Calculated properties

chalcopyrite MgSiAs2 (I-42d); PBEsol; calculated band gap: 1.06 eV [observed: optical gap = 1.83 eV (at an unstated temperature)]
ordered Hg0.5Zn0.5Se0.5Te0.5 (R3m), neutral interstitial tellurium (Te_i), simulation box of 28 atoms; HSE06; calculated width of the largest electronic gap close to E_F: 1.312 eV; calculated E_gap (HOMO-LUMO): 1.312 eV
HfNbTi2O8 (Cmm2), N substituting for O (site 2 of 4), 1 in 16; PBE; density of electronic states g(E) within roughly 0.4 eV on either side of the Fermi level: 0.217 states/eV per atom; spin polarisation of the electronic states near the Fermi level: 10.05 %; net magnetic moment of the simulation cell (spin only): 0.254 μ_B; largest single-site spin moment (m_max): 0.071 μ_B
BiTl (110) (F-43m), 14.5 Å thin film; PBEsol; E_vac − E_F: 4.22 eV
ordered W0.5Mo0.5 (110) (Cmme), 6.4 Å thin film; EAM (force field); surface energy: 2.77 J/m^2
Heusler InCo2Fe; PBEsol; formation enthalpy: 0.05 eV/atom
γ-InSe, neutral selenium vacancy (VSe) (site 2 of 2), 28-atom supercell, Se-rich conditions; PBE+D3 (remark: doubtful: it includes the strain energy of another functional's geometry); formation energy E_f: 2.18 eV
NiVTe4 (P21/m), (010) surface, 5.4 Å film; PBEsol; mean nearest-neighbour distance: 2.469 Å; slab thickness between the outermost nuclei: 4.296 Å; minimum atomic pair distance r_min: 2.297 Å
Pt3CoSi4 (Pm), neutral platinum vacancy (VPt) (site 2 of 3), simulation box of 32 atoms; r2SCAN+rVV10; density of electronic states g(E) within roughly 0.4 eV on either side of the Fermi level: 0.227 states/eV per atom
zincblende GaP, gallium-site cadmium (CdGa), 1 in every 16 substituted; PBEsol; a: 5.458 Å; average distance from the impurity site to the 4 nearest atoms: 2.485 Å; relative change in volume per atom: 1.174 %
MoHfAs2 (Imm2), neutral molybdenum-on-arsenic antisite (MoAs) (next to 2 Hf and 4 Mo), 36-atom supercell, referenced to the pure elements; WC (remark: doubtful: it includes the strain energy of another functional's geometry); formation energy E_f: 3.08 eV
ordered Mg0.25Cd0.25Zn0.5O (010) (Amm2), 11.8 Å thin film; SevenNet-l3i5 (machine-learned potential); surface energy: 2.06 J/m^2
B1 KCl (110), 13.3 Å thin film; r2SCAN; E_vac − E_VBM: 6.07 eV [observed: KCl (Fm-3m): ionisation energy = 8.72 eV (photoelectric threshold)]
LiScCoH5 (P4/nmm), neutral H vacancy (3-fold site), 32-atom cell, from the pure elements; PBE; formation energy E_f: 0.64 eV
Zn2SiO4 (I-42d), silicon-site indium (InSi), 1 in every 4 substituted; MACE-MPA-0+D3(BJ) (machine-learned potential); substitution energy: 5.80 eV
Ba2SrTi3O9 (P4mm), Cl substituting for O (site 6 of 6), 11.1% Cl; r2SCAN (remark: doubtful); net magnetic moment of the simulation cell (spin only): 0.944 μ_B; largest single-site spin moment (m_max): 0.350 μ_B